Computed values

YbTe [Fm-3m] by PBE+D3 (remark: without LO-TO splitting) → top zone-centre optical mode 126 cm-1 [experiment: zone-centre TO phonon 98 cm⁻¹ (IR)]
inverse spinel NiFe2O4 [Imma] by vdW-DF-cx (remark: without LO-TO splitting) → top zone-centre optical mode 615 cm-1 [experiment: NiFe2O4 (inverse spinel, Fd-3m): highest zone-centre phonon 704 cm⁻¹ (single crystal, 300 K, polarized Raman spectroscopy)]
cubic zinc telluride by OFR2 (remark: without LO-TO splitting) → top zone-centre optical mode 181 cm-1 [experiment: highest zone-centre phonon 177 cm⁻¹ (zinc blende, single crystal, 300 K, off-resonance Raman)]
rock salt magnesium sulfide by optB86b-vdW (remark: without LO-TO splitting) → top zone-centre optical mode 237 cm-1 [experiment: highest zone-centre phonon 240 cm⁻¹ (infrared spectroscopy)]
CoTiO₃ (cobalt titanate) [No. 148] by AM05 (remark: without LO-TO splitting) → top zone-centre optical mode 650 cm-1 [experiment: highest zone-centre phonon 693 cm⁻¹ (ilmenite, single crystal, 300 K, polarized Raman scattering)]
scheelite-type barium molybdate [No. 88] by HSE06 (remark: without LO-TO splitting) → top zone-centre optical mode 937 cm-1 [experiment: highest zone-centre phonon 892 cm⁻¹ (spontaneous Raman)]
hetaerolite (zinc manganite) by r2SCAN+D3 (remark: without LO-TO splitting) → top zone-centre optical mode 681 cm-1 [experiment: highest zone-centre phonon 679 cm⁻¹ (tetragonal spinel, ceramic, 300 K, micro-Raman scattering)]
1T-VSe2 [P-3m1] by rVV10 (remark: without LO-TO splitting) → top zone-centre optical mode 308 cm-1